HSE06 run on RbNaIn2Br4 (space group P2/m) finished: elastic Debye temperature θD = 133.6 K
r²SCAN+rVV10 run on Zr₂ZnIn intermetallic (space group P4/mmm) finished: average volume per atom = 19.9 Å³/atom
SCAN run on TaSi2 (space group Fddd) finished: computed energy gap = 0.00 eV [experimental value: TaSi2 (P6222): band gap 0 eV (a metal, no gap)]
rev-vdW-DF2 run on Ti₄Ru intermetallic (space group R3̄m) finished: density of electronic states g(E) within roughly 0.4 eV on either side of the Fermi level = 1.095 states/eV per atom
mBEEF run on SrNbNO2 (space group Ima2) finished: computed energy gap = 2.27 eV [experimental value: SrNbNO2 (alloy, I4/mcm): band gap 1.9 eV (optical absorption edge)]
r2SCAN run on lanthanum zinc nickel oxide La₂ZnNiO₆ (space group R3̄), on the lattice of La2ZnPtO6 finished: computed minimum vertical band gap = 1.373 eV
HSE06 run on molybdenum tribromide (space group C2/m), on the lattice of MoCl3 finished: computed energy gap = 2.76 eV
LDA run on sodium lead antimonide NaPbSb (space group P4/nmm) finished: average volume per atom = 31.8 Å³/atom
PET-OMat-S (machine-learned potential) run on gallium aluminum nitride GaAl₅N₆ (space group P3m1), -3% uniaxial strain along [0001] finished: average volume per atom = 10.6 Å³/atom
HISS run on magnesium beryllium zinc telluride MgBeZn₂Te₄ (space group R3m) finished: min. optical phonon freq. at Γ (imag. as negative) = 35.52 cm-1
PET-OMat-S (machine-learned potential) run on Zr3As4 (space group I-43d) finished: polycrystalline P-wave velocity = 5.010 km s⁻¹, transverse wave speed cT in a polycrystalline solid = 2.602 km s⁻¹, elastic Debye temperature θD = 321.4 K
LMBJ run on Ca₂SCl₂ (space group R3̄m) (remark: doubtful) finished: hole conductivity effective mass (directional harmonic mean) = 1.401 mₑ